Ga3PAs2 [I-4m2] by PBE → theoretical bandgap 0.59 eV
SSeSn [P-3m1] by PBE0@PBE → theoretical bandgap 1.86 eV [measured: SSeSn (alloy, P-3m1): band gap = 1.59 eV (nanostructure, diffuse reflectance)]
α-cristobalite-like CO2 [P41212], at 4 GPa by PBEsol → theoretical bandgap 6.48 eV
AlGa2O6Sc [R3], (0001) in-plane biaxial strain of -2.25%, no out-of-plane cell relaxation by MS2 → theoretical bandgap 4.96 eV
AlBi2O6Sc [R3] by PBEsol → theoretical bandgap 2.88 eV
O13Pb4Sb2Zr2 [Imm2], -3.6% uniaxial deformation along [100] by PBE0@PBE → theoretical bandgap 3.21 eV
La2LuO6Y [Pm], -1% uniaxial deformation along [001] by PBE0@PBE → theoretical bandgap 6.60 eV
S [P3221] by HSE06@PBE → theoretical bandgap 2.92 eV [measured: S (Fddd): band gap = 2.5 eV]
GeSb2Te7Y2 [P3m1], (0001) in-plane biaxial strain of +3%, no out-of-plane cell relaxation by rev-vdW-DF2 → theoretical bandgap 0.49 eV
Ge2HfN4 [Pm] by HSE06@PBE → theoretical bandgap 2.90 eV
beta-N4Si3 [P63/m], (10-10) in-plane biaxial strain of +2%, no out-of-plane cell relaxation by HSE06@PBE → theoretical bandgap 5.45 eV [measured: unstrained N4Si3 (amorphous): band gap = 5.0 eV (approximate value)]
CaCdO6Si2 [C2/c], same cell size and shape as CaZnSi2O6 by PBEsol → theoretical bandgap 3.88 eV
Co2SnZn [P4/mmm], ferromagnetic by PBE → theoretical bandgap 0.00 eV
Ta3W3N4 [P4mm], +1% uniaxial strain along [110], other dimensions held by PBEsol → theoretical bandgap 0.00 eV
N8PbSi5 [R-3m] by PBE → theoretical bandgap 0.92 eV
SnSi2Ge3 [P3m1], +1% uniaxial strain along [0001] by B3LYP → theoretical bandgap 1.06 eV
HfN6Ti2V3 [C2/m], uniaxial ε_[001] = +2%, ε_⊥ = 0 by LDA → theoretical bandgap 0.00 eV
MgO2Zn [Pmmn], ε_biax = -1% in the (010) plane by HSE06@PBE → theoretical bandgap 4.42 eV [measured: MgO2Zn (alloy, P63mc): band gap = 4.5 eV (film)]
pyrochroite H2MnO2 by revTPSS (remark: not the ground state) → theoretical bandgap 0.54 eV
cubic PbZrO3 [Pm-3m] by PBEsol+U+SOC → theoretical bandgap 2.10 eV
HfO2 [P42/mnm], same cell size and shape as RuO2 by LDA → theoretical bandgap 4.46 eV [measured: HfO2 (phase not stated): band gap = 6.0 eV (gate oxide)]
RbPbI2Br [Pmmm], at 6 GPa by r2SCAN → theoretical bandgap 1.44 eV
AlAs6Ga5 [Cm], ε_biax = -1% in the (001) plane by PBE → theoretical bandgap 0.40 eV
O2Si [Pccn] by HSE06@PBE → theoretical bandgap 7.47 eV [measured: O2Si (amorphous): band gap = 8.9 eV (approximate)]